{"formula": "B1 manganous oxide", "xc": "r2SCAN+U", "formation energy [eV atom⁻¹]": -1.97, "experiment": "formation enthalpy = -385.1 kJ/mol (cubic, 298 K)"}
{"formula": "(BixIn1−x)2Se3 (x = 0.639)", "sg": "R-3m, no. 166", "case": "randomly substituted solid solution", "xc": "r2SCAN+rVV10", "formation energy [eV atom⁻¹]": -0.51}
{"formula": "Co0.733Rh0.267Ga", "sg": "Pm-3m", "case": "random alloy", "xc": "r2SCAN meta-GGA", "formation energy [eV atom⁻¹]": -0.32}
{"formula": "Si2Te2I", "sg": "P-1, no. 2", "xc": "r2SCAN+rVV10", "formation energy [eV atom⁻¹]": -0.13}
{"formula": "SrV0.5Ge0.5O3", "sg": "Pm-3m", "case": "random alloy", "xc": "r2SCAN+U", "formation energy [eV atom⁻¹]": -2.75}
{"formula": "Mg0.375Cu0.625WO4", "sg": "P2/c", "case": "random alloy", "xc": "r2SCAN meta-GGA", "remark": "The cell didn't keep the structure that is given, since it was strained by 5%, so its values are those of a distorted form", "formation energy [eV atom⁻¹]": -2.11}
{"formula": "BxIn1−xP (x = 0.923)", "sg": "F-43m, no. 216", "case": "randomly substituted solid solution", "xc": "r2SCAN meta-GGA", "formation energy [eV atom⁻¹]": -0.34}
{"formula": "strontium magnesium tantalate (Sr3MgTa2O9)", "sg": "P-3m1, no. 164", "xc": "r2SCAN meta-GGA", "formation energy [eV atom⁻¹]": -3.31}
{"formula": "GeP", "sg": "P-3m1", "xc": "r2SCAN+rVV10", "formation energy [eV atom⁻¹]": 0.06, "experiment": "GeP (C2/m): formation enthalpy = -21 kJ/mol (298.15 K)"}
{"formula": "InSiSe3", "sg": "P-31m, no. 162", "xc": "r2SCAN+rVV10", "formation energy [eV atom⁻¹]": -0.62}
{"formula": "Ca2N", "sg": "R-3m", "xc": "r2SCAN+rVV10", "formation energy [eV atom⁻¹]": -0.93}
{"formula": "ZrTi2N4", "sg": "Cmcm", "xc": "r2SCAN meta-GGA", "formation energy [eV atom⁻¹]": -1.73}
{"formula": "NpIn2Br4F2", "sg": "C2/m, no. 12", "xc": "r2SCAN+rVV10", "formation energy [eV atom⁻¹]": -1.84}
{"formula": "HoFeC2", "sg": "Amm2", "xc": "r2SCAN meta-GGA", "formation energy [eV atom⁻¹]": -0.31}
{"formula": "Zn2Si2AsP3", "sg": "C2", "xc": "r2SCAN meta-GGA", "formation energy [eV atom⁻¹]": -0.37}
{"formula": "V2.25Cr0.75S4", "sg": "C2/m, no. 12", "case": "randomly substituted solid solution", "xc": "r2SCAN meta-GGA", "formation energy [eV atom⁻¹]": -1.23}
{"formula": "Pt3Ba2O8", "sg": "C2/m, no. 12", "xc": "r2SCAN meta-GGA", "formation energy [eV atom⁻¹]": -1.45}
{"formula": "GaxRu1−xP (x = 0.633)", "sg": "F-43m, no. 216", "case": "randomly substituted solid solution", "xc": "r2SCAN meta-GGA", "formation energy [eV atom⁻¹]": -0.33}
{"formula": "BxGa1−xN (x = 0.969)", "sg": "F-43m, no. 216", "case": "randomly substituted solid solution", "xc": "r2SCAN meta-GGA", "formation energy [eV atom⁻¹]": -1.25}
{"formula": "AlxSc1−xN (x = 0.75)", "sg": "P63mc, no. 186", "case": "randomly substituted solid solution", "xc": "r2SCAN meta-GGA", "formation energy [eV atom⁻¹]": -1.64}
{"formula": "BaNb4O6", "sg": "P4/mmm", "xc": "r2SCAN meta-GGA", "formation energy [eV atom⁻¹]": -2.67}
{"formula": "bismuth disulfide (BiS2)", "sg": "C2/m, no. 12", "xc": "r2SCAN+rVV10", "formation energy [eV atom⁻¹]": -0.37}
{"formula": "Sr3Si0.125Ge0.875O", "sg": "Pnma, no. 62", "case": "randomly substituted solid solution", "xc": "r2SCAN+rVV10", "formation energy [eV atom⁻¹]": -1.62}
{"formula": "BiTeI", "sg": "P21/m", "xc": "r2SCAN+rVV10", "formation energy [eV atom⁻¹]": -0.40, "experiment": "BiTeI (P3m1): formation enthalpy = -82.58 kJ/mol (298 K, EMF data of Aliev and Babanly 2008)"}